LAK predicts that scandium niobate (P-4m2) has a formation enthalpy of -3.22 eV per atom.
Measurements on ZnTe (F-43m) find a highest zone-centre phonon of 177 cm⁻¹ (zinc blende, single crystal, 300 K, off-resonance Raman). DFT (PBE) gives zinc telluride (F-43m) (remark: without LO-TO splitting) a highest Γ-point phonon frequency of 169 cm-1.
DFT (PBEsol) gives Al3P2As (P3m1) (+1% uniaxial strain along [0001], other dimensions held) a total (electronic + ionic) dielectric constant of 10.9.
DFT (PBEsol) predicts that CeAuSn (P6_3mc) (remark: doubtful) has a density of electronic states g(E) within roughly 0.2 eV on either side of the Fermi level of 2.053 states/eV per atom.
PBEsol+D3(BJ) gives cadmium diarsenide (I4_122) (+2% biaxial strain in the (001) plane) a theoretical smallest direct gap of 0.908 eV.
DFT (PBE) predicts that wolframite nickel(II) tungstate (+1.2% uniaxial strain along [100]) has a CBM effective mass of 0.94 m_0.
HSE06@PBE predicts that LuAP (R3c) (-0.8% biaxial strain in the (0001) plane) has a theoretical smallest direct gap of 7.240 eV.
DFT (PBE) gives lutetium tantalate (P2_1) a softest optical mode frequency at q = 0 (negative if unstable) of 107.9 cm-1.
rev-vdW-DF2 predicts that Pt3Se4Te2 (P3m1) (-1% biaxial strain in the (0001) plane) has an out-of-plane strain normal to (0001) of 1.519 %.
DFT (PBEsol) predicts that LiIrAu (Imma) (remark: doubtful) has a unit-cell parameter b of 5.435 Å.
DFT-LDA predicts that InGaAlN3 (P3m1) (-0.75% biaxial strain in the (0001) plane) has a directionally averaged hole effective mass (harmonic mean) of 0.387 m_0.
PBE0@PBE predicts that Li16Sb2N8O (R-3) (at 3 GPa) has a theoretical band gap of 4.42 eV.
HSEsol gives W3MoSe8 (Pmm2) (+1.5% biaxial strain in the (010) plane) a theoretical smallest direct gap of 1.671 eV.
PBE+D3(BJ) predicts that Bi2Se (P-3m1) (+2.4% uniaxial strain along [11-20]) has a unit-cell parameter a of 4.170 Å, a lattice constant c of 23.89 Å, a crystallographic density D_x of 9.029 g/cm3, a mean nearest-neighbor separation of 3.019 Å, a minimum first-shell coordination distance d_min of Se of 2.934 Å and a longest Se–X distance (X = first-shell neighbor) of 3.244 Å.
DFT (PBEsol) gives K6CSe (R-3m) a theoretical band gap of 0.00 eV.
PET-OMAD-S (machine-learned potential) gives Ga4PN3 (P-43m) a mean atomic volume of 13.3 A^3/atom.
DFT (PBE) predicts that Cu2NF (P-4m2) (-1.6% biaxial strain in the (001) plane) has a density of electronic states g(E) within roughly 0.2 eV on either side of the Fermi level of 0.330 states/eV per atom, a ⟨v_F⟩ of 3.421 10⁵ m/s, an E_strain of 2.981 meV per atom and an average in-plane stress (tensile positive) of -2.223 GPa.
DFT (PBE) predicts that Sr2ZrSnO6 (P4/mbm) has a mean atomic volume of 13.9 A^3/atom.
r2SCAN meta-GGA gives ZrSi5Ge6 (Cm) a crystallographic density D_x of 4.359 g/cm3, a mean nearest-neighbor separation of 2.410 Å, a unit-cell parameter a of 17.70 Å, a unit-cell parameter b of 3.945 Å, a lattice constant c of 7.636 Å and an angle β between the conventional lattice vectors a and c of 107.5 °.
DFT (PBE) predicts that Si2As2O (Cmc2_1) has a formation enthalpy of -0.68 eV per atom.
PET-OMat-S (machine-learned potential) predicts that PtCo3Sn2Si2 (Pm) has a softest optical mode frequency at q = 0 (negative if unstable) of 72.34 cm-1.
rSCAN gives a sheet of SnTiS2Se2 a theoretical band gap of 0.00 eV.
Experiment gives Ag2Te (P21/c) a volume of 22.61 Å³/atom (diffraction). DFT (PBEsol) gives β-Ag2Te (P21/c) a mean atomic volume of 21.8 A^3/atom.
PET-MAD-S 1.6 (machine-learned potential) predicts that Sn2GeSi (P3m1) has a C44 of 23.85 GPa, a Hill-averaged Poisson ratio of 0.277, a hardness (Vickers, empirical estimate) of 4.327 GPa, a longitudinal wave velocity of the polycrystalline aggregate of 4.318 km/s, a shear sound speed (polycrystalline) of 2.397 km/s and a θ_D from elastic constants of 261.3 K.
DFT (PBEsol) gives HfSiCSn (P3m1) a crystallographic density D_x of 7.622 g/cm3, a mean nearest-neighbor separation of 2.127 Å, a unit-cell parameter a of 3.303 Å, a lattice constant c of 7.777 Å and an average distance from the Hf site to its 4 nearest neighbors of 2.833 Å.
DFT (PBE) predicts that W3MoO12 (Pmm2) (+0.75% biaxial strain in the (001) plane) (remark: doubtful) has a directionally averaged hole effective mass (harmonic mean) of 1.728 m_0.
mBJ gives Na2ZnSnO4 (P-1) a CBM effective mass of 0.47 m_0.
DFT (PBE) gives Mg3SnGe2Si2N8 (P1) a mean atomic volume of 12.4 A^3/atom.
DFT (PBEsol) predicts that α-Ga4GeO8 (C2/m) has a theoretical band gap of 2.25 eV.
DFT (PBE) gives Mg14CuCoO16 (P4/mmm) (-3% biaxial strain in the (001) plane) (remark: doubtful: a reported test of magnetic order or of stability may not show what is said of it) a net magnetic moment μ of 0.04 Bohr magnetons per atom.
r2SCAN meta-GGA gives alpha-zirconium (-3% biaxial strain in the (10-10) plane) a density of electronic states g(E) within roughly 0.2 eV on either side of the Fermi level of 0.914 states/eV per atom, an E_strain of 21.01 meV per atom and an average in-plane stress (tensile positive) of -4.789 GPa.
RPBE predicts that HfO2 (P42/nmc) (remark: doubtful: it includes the strain energy of another functional's geometry) has a relative total energy (Pca21 phase taken as zero) of 26.86 meV per atom.